{"compound": "indium trihydroxide (In(OH)₃)", "space_group": "R3̄, rhombohedral", "method": "BLYP", "lattice constant a [Å]": 11.603, "lattice constant c [Å]": 7.029}
{"compound": "Sc5Sn3", "space_group": "P63/mcm", "method": "vdW-DF-cx", "formation energy [eV/atom]": -0.75}
{"compound": "Ta₂AlC MAX phase", "method": "HSE06+D3", "elastic constant C33 [GPa]": 388, "elastic constant C44 [GPa]": 187, "elastic constant C66 [GPa]": 114}
{"compound": "BaAl4Se7", "space_group": "Pc", "method": "HSE06+D3", "calculated least direct gap [eV]": 3.32}
{"compound": "AlB2-type zirconium boride", "method": "PET-OMat (a learned potential that was trained on PBE), at its own relaxed structure and not DFT's", "formation energy [eV/atom]": -0.99, "experiment": "formation enthalpy -324 kJ/mol, or -1.119 eV/atom (298 K)"}
{"compound": "Ag1 Te1", "space_group": "Pnma, orthorhombic", "system": "structure relaxed with r2SCAN+rVV10", "method": "r2SCAN+rVV10 with independent particles and HSE06's gap, where absorption reaches 1 per μm", "calculated optical gap [eV]": 0.95, "experiment": "band gap 0.73 eV (orthorhombic)"}
{"compound": "yttrium trichloride (YCl₃)", "space_group": "C2/m, monoclinic", "method": "DFT-r2SCAN", "cohesive energy [eV per atom]": 4.63, "experiment": "cohesive energy 4.64 eV per atom (heats of formation)"}
{"compound": "Heusler Ni2VSn", "space_group": "Fm-3m", "method": "MS2", "volume [Å³/atom]": 13.3, "experiment": "volume 13.74 Å³/atom (diffraction)"}
{"compound": "hexagonal rhenium diboride", "method": "DFT-r2SCAN", "formation energy [eV/atom]": -0.46}
{"compound": "D024 HfPd3", "space_group": "P63/mmc", "method": "rVV10", "lattice constant a [Å]": 5.705, "lattice constant c [Å]": 9.364, "experiment": "a = 5.595, c = 9.192 Å (DO24)"}
{"compound": "La3Ni", "space_group": "Pnma", "method": "HSE06+D3", "formation energy [eV/atom]": -0.18, "experiment": "formation enthalpy -52.1 kJ/mol"}
{"compound": "orthorhombic calcium dichloride", "space_group": "Pnnm, orthorhombic", "method": "MS2", "lattice constant a [Å]": 6.273, "lattice constant b [Å]": 6.481, "lattice constant c [Å]": 4.167, "experiment": "a = 6.261, b = 6.429, c = 4.167 Å (298 K, X-ray powder diffraction, on the paper's own axes)"}